Q: What does r²SCAN give for CsMg4B3N6 (P2_1/c)?
A: The elongation of the equilibrium shape is 1.64, the flatness of the equilibrium shape is 5.76, the share of the equilibrium shape on its main form of face is 78 %, the mean surface energy of the equilibrium shape is 0.28 J/m², the formation energy of a 5 nm particle is -0.946 eV per atom and the sphericity of the equilibrium shape is 0.50.

Q: What does r2SCAN+rVV10 give for Ba12Ni2Bi5Te (Pm)?
A: The net magnetic moment is 0.12 μB per atom.

Task: estimate the r2SCAN+rVV10 result for the (0001) face of In2Ta3S6 (R32).
Answer: work function 4.09 eV

Task: estimate the r²SCAN result for the (0001) face of NaMgAlB26C6N20 (P312).
Answer: surface energy 0.06 J/m²

Q: What does HSE give for KY3H4F6 (Fm-3m)?
A: The formation energy is -2.69 eV per atom.

Q: What does r²SCAN give for Ba3Ge4Se (Pnma)?
A: The density is 5.02 g/cm³, the energy above competing phases is 4 meV/atom and the cohesive energy is 4.09 eV/atom.

Task: estimate the HSE06 with spin-orbit coupling result for NaBiS2 (C2/c).
Answer: calculated band gap 0.63 eV
Experimentally, NaBiS2 (alloy, Fm-3m) has a band gap of 1.4 eV (nanostructure, optical absorption).

Task: estimate the r2SCAN+rVV10 result for spinel Sn2GeN4.
Answer: net magnetic moment 0.00 μB per atom

Q: What does r²SCAN give for CsPd2Si2 (I4/mmm)?
A: The density is 5.27 g/cm³, the energy above competing phases is 131 meV/atom, the cohesive energy is 3.99 eV/atom and the states at Fermi level is 0.42 per eV per atom.

Task: estimate the HSE result for Hf3SiO8 (I-42m).
Answer: formation energy -3.41 eV per atom

Q: What does r²SCAN give for YMgAu2Sn2 (P-4m2)?
A: The volume is 23.9 Å³ per atom.

Task: estimate the r²SCAN result for ThMn7Pt24 (Pm-3m).
Answer: shear modulus 76 GPa and Young's modulus 203 GPa

Task: estimate the r²SCAN result for Lu2Hf3ZrC3N3 (Pmma).
Answer: density 11.53 g/cm³, energy above competing phases 28 meV/atom, cohesive energy 7.44 eV/atom and states at Fermi level 0.13 per eV per atom

Q: What does r²SCAN give for SrTiV2O8 (C2/c) (spin-paired calculation)?
A: The formation energy is -2.98 eV per atom.

Q: What does r²SCAN give for Zr3Ta8C7 (P-3m1)?
A: The density is 12.29 g/cm³, the energy above competing phases is -4 meV/atom, the cohesive energy is 8.25 eV/atom and the states at Fermi level is 0.19 per eV per atom.

Task: estimate the G₀W₀@r2SCAN (with r2SCAN's spin-orbit coupling added) result for Gd2S3-type Y2O3 (Pnma).
Answer: calculated least direct gap by G0W0 with spin-orbit coupling 4.82 eV and calculated excess of the least direct gap over the band gap by G0W0 with spin-orbit coupling 0.00 eV

Task: estimate the r²SCAN result for RaSmCdPSe2 (Cmcm).
Answer: shear modulus 28 GPa and Young's modulus 69 GPa

Q: What does r²SCAN give for lithiated spinel LiVO2 (remark: the magnetic order is undecided)?
A: The net magnetic moment is 0.00 μB per atom.

Task: estimate the r²SCAN result for the (012) face of TaNi2Pt (Pmn2_1) (spin-paired calculation).
Answer: surface energy 2.55 J/m²

Task: estimate the r²SCAN result for CaLa7Bi7TeO32 (P2).
Answer: formation energy -2.12 eV per atom

Task: estimate the r2SCAN+rVV10 result for schafarzikite-type ZnSb2O4.
Answer: density 5.80 g/cm³, energy above competing phases -10 meV/atom and cohesive energy 4.16 eV/atom

Q: What does r²SCAN give for the (100) face of K2AuAs (Cmcm)?
A: The surface energy is 0.29 J/m².

Task: estimate the r²SCAN result for LiZr3Rh2N (Fd-3m).
Answer: bulk modulus 167 GPa

Task: estimate the r²SCAN result for Ca3Pd2C12 (R-3m).
Answer: shear modulus 83 GPa and Young's modulus 206 GPa